{"compound": "alpha-bismuth(III) telluride", "method": "HISS", "calculated largest gap near EF [eV]": 1.063, "calculated highest occupied to lowest unoccupied eigenvalue gap [eV]": 1.063, "experiment": "band gap = 0.15 eV (0 K)"}
{"compound": "B1 lead(II) telluride", "system": "vanadium dopant on a Pb site, 1 out of 16", "method": "r²SCAN+rVV10", "calculated largest gap near EF [eV]": 0.684, "calculated highest occupied to lowest unoccupied eigenvalue gap [eV]": 0.684, "experiment": "undoped PbTe (Fm-3m): band gap = 0.29 eV (powder, diffuse reflectance)"}
{"compound": "monoclinic Ti3SnO8", "space_group": "P2, no. 3", "system": "Cl_O defect (site 2 of 4), 1 out of 32", "method": "r²SCAN", "calculated largest gap near EF [eV]": 2.752, "calculated highest occupied to lowest unoccupied eigenvalue gap [eV]": 0.000}
{"compound": "Sn3Ge2Si7", "space_group": "Pm", "system": "As substituting for Ge (next to 3 Si and 1 Sn), 1 in 8", "method": "r²SCAN", "calculated largest gap near EF [eV]": 0.400, "calculated highest occupied to lowest unoccupied eigenvalue gap [eV]": 0.000}
{"compound": "tetragonal In2AsBi", "space_group": "I-42d, no. 122", "system": "Ga_In defect, 1 out of 16", "method": "HSE06", "remark": "doubtful", "calculated largest gap near EF [eV]": 0.352, "calculated highest occupied to lowest unoccupied eigenvalue gap [eV]": 0.352}
{"compound": "monoclinic AgGaSe2O8", "space_group": "C2/m, no. 12", "method": "HSE06", "calculated largest gap near EF [eV]": 3.165, "calculated highest occupied to lowest unoccupied eigenvalue gap [eV]": 3.165}
{"compound": "silicon ditelluride", "system": "2D sheet", "method": "TPSS", "calculated largest gap near EF [eV]": 1.651, "calculated highest occupied to lowest unoccupied eigenvalue gap [eV]": 1.651}
{"compound": "monoclinic CaPS3", "space_group": "P21/c, no. 14", "system": "Ge_P defect, 1 out of 8", "method": "HSE06", "calculated largest gap near EF [eV]": 2.982, "calculated highest occupied to lowest unoccupied eigenvalue gap [eV]": 0.931, "total spin magnetic moment of the cell [Bohr magnetons]": 1, "maximum site-projected spin moment [Bohr magnetons]": 0.108}
{"compound": "ramsdellite titania", "space_group": "Pnma, no. 62", "system": "Gd_Ti defect, 1 out of 8", "method": "HSE06", "calculated largest gap near EF [eV]": 3.503, "calculated highest occupied to lowest unoccupied eigenvalue gap [eV]": 0.000, "total spin magnetic moment of the cell [Bohr magnetons]": 6, "maximum site-projected spin moment [Bohr magnetons]": 6.812, "experiment": "undoped TiO2 (phase not stated): band gap = 3.2 eV (bulk)"}
{"compound": "rhombohedral sodium lanthanum titanate", "space_group": "R3, no. 146", "method": "LDA", "calculated largest gap near EF [eV]": 2.263, "calculated highest occupied to lowest unoccupied eigenvalue gap [eV]": 2.263}
{"compound": "monoclinic zirconium triselenide", "space_group": "P21/m, no. 11", "system": "Fe_Zr defect, 1 out of 8", "method": "HSE06", "calculated largest gap near EF [eV]": 0.491, "calculated highest occupied to lowest unoccupied eigenvalue gap [eV]": 0.491, "total spin magnetic moment of the cell [Bohr magnetons]": 4, "maximum site-projected spin moment [Bohr magnetons]": 3.667, "experiment": "undoped ZrSe3 (ZrSe3 type, P21/m): optical gap = 1.25 eV"}
{"compound": "Sn4Ge4SSe7", "space_group": "Pm", "system": "Br substituting for Se (site 5 of 5), 1 in 14", "method": "HSE06", "calculated largest gap near EF [eV]": 0.883, "calculated highest occupied to lowest unoccupied eigenvalue gap [eV]": 0.000}